| compound | symmetry | case | functional | remark | result | experimental value |
|---|---|---|---|---|---|---|
| Cd2SnSiP4 | I-4 | - | LDA | doubtful: it includes the strain energy of another functional's geometry | E_f -0.14 eV per atom | - |
| HfV3N4 | No. 25 | - | PBEsol | - | DOS near EF (about ±0.2 eV) 0.529 states/eV per atom; Voigt–Reuss–Hill shear modulus 184.8 GPa; aggregate Young's modulus Y (VRH) 465.0 GPa; isotropic Poisson ratio (VRH) 0.258; polycrystalline longitudinal sound velocity 8.018 km/s; transverse sound velocity vt of the polycrystalline aggregate 4.580 km/s | - |
| ordered Mg0.25Zn0.75O | No. 115 | +1% isotropic strain within the (001) plane | vdW-DF2 | - | V/N 12.9 Å³/atom | - |
| BaZn2SnGe | No. 44 | - | r2SCAN | - | DOS near EF (about ±0.2 eV) 0.226 states/eV per atom; unscreened plasma energy averaged over polarisation directions 3.269 eV; product of resistivity and electron mean free path, averaged over directions 31.48 10⁻¹⁶ Ω m² | - |
| Ba3As2 | No. 164 | - | PBEsol | doubtful | unit cell dimension c 6.881 angstrom | - |
| V4Cr2N3 | C2 | on the lattice of Nb2V4N3 | PBEsol+SOC | - | DOS near EF (about ±0.2 eV) 0.949 states/eV per atom; highest spin moment of any atom 0.912 Bohr magnetons; maximum absolute local orbital moment 0.005 Bohr magnetons | - |
| BaSnN2 | No. 122 | - | AFQMC | - | cohesive energy 4.197 eV per atom | - |
| Ag2AlBTeSe3 | P1 | - | PBEsol | doubtful | reciprocal of the direction-averaged inverse hole effective mass 0.280 mₑ | - |
| Au2CdSiTe4 | No. 121 | - | PBEsol | - | E_f -0.07 eV per atom | - |
| NS | P21/c | at 1.5 GPa | HSE06+D3 | doubtful: a label or description may not fit the structure that was computed | computed direct band gap 3.614 eV | - |
| CaBeSbH | No. 156 | - | RPA@r2SCAN | - | E_f -0.65 eV per atom | - |
| Sc2Ge | No. 129 | constrained to the Ti2Ge lattice | r2SCAN+rVV10 | - | computed electronic band gap 0.00 eV | - |
| InCdGaF6 | P312 | - | PET-MAD-S 1.6 (machine-learned potential) | without LO-TO splitting | highest phonon wavenumber at q = 0 (without LO–TO splitting) 503 cm⁻¹ | - |
| KSePS | No. 9 | constrained to the KSeAsS lattice | evGW0@r2SCAN | - | computed electronic band gap 3.29 eV | - |
| W3VCN | No. 44 | - | r2SCAN+rVV10 | - | DOS near EF (about ±0.2 eV) 0.376 states/eV per atom | - |
| CaCoS2O8 | C2/m | - | HSE06 | - | highest spin moment of any atom 2.715 Bohr magnetons | - |
| Cs2Pb2O3 | No. 166 | - | r2SCAN | - | E_f -1.38 eV per atom | - |
| ordered Rb0.5Cs0.5ZnP | No. 164 | - | SevenNet-0 (machine-learned potential) | - | V/N 27.6 Å³/atom | - |
| Li3Zn | No. 187 | - | r2SCAN | - | V/N 17.2 Å³/atom | - |
| ordered Zn0.8Hg0.2O | No. 87 | - | PBEsol | - | DOS near EF (about ±0.2 eV) 0.099 states/eV per atom; Voigt–Reuss–Hill shear modulus 49.19 GPa; aggregate Young's modulus Y (VRH) 134.3 GPa; elastic tensor component C11 206.6 GPa; elastic tensor component C12 128.4 GPa; elastic tensor component C13 149.7 GPa | - |
| KSnAs | R3m | - | rMS-RPBEl | - | reciprocal of the direction-averaged inverse hole effective mass 0.432 mₑ | - |
| PdAgO2 | No. 47 | -2% isotropic strain within the (001) plane | BEEF-vdW | without LO-TO splitting | highest phonon wavenumber at q = 0 (without LO–TO splitting) 503 cm⁻¹ | - |
| monoclinic GaTe | - | ε_[010] = +1.5%, uniaxial | HSEsol | - | computed direct band gap 1.487 eV | unstrained GaTe (layered, C2/m): band gap 1.8 eV (0 K) |
| half-Heusler TiPdGe | - | - | optB88-vdW | - | V/N 17.7 Å³/atom | TiPdGe (P-62m): volume 15.52 Å³/atom (293 K, diffraction) |